- orthorhombic IrSn₄ (110) surface (space group Ccce), 11.3 Å film: DFT-PBE calculated E_g 0.00 eV; vs experimental value: bulk IrSn4 (I41/acd): band gap 0 eV (a metal, no gap)
- 1T-hafnium(IV) selenide (space group P3̄m1), freestanding sheet, 1 layer: rev-vdW-DF2 effective mass of electrons 0.31 mₑ
- trigonal Ni₆AuCu₂Sn₃ (space group P3̄m1): MACE-MPA-0 (machine-learned potential) average volume per atom 13.9 Å3/atom
- rhombohedral Na₂Li₂TeSe (space group R3m), Zn replacing Na (next to 6 Li, 1 Se and 3 Te), 12.5% Zn: DFT-PBEsol (remark: doubtful) M_tot per cell 0.184 μB, largest single-site spin moment (m_max) 0.036 μB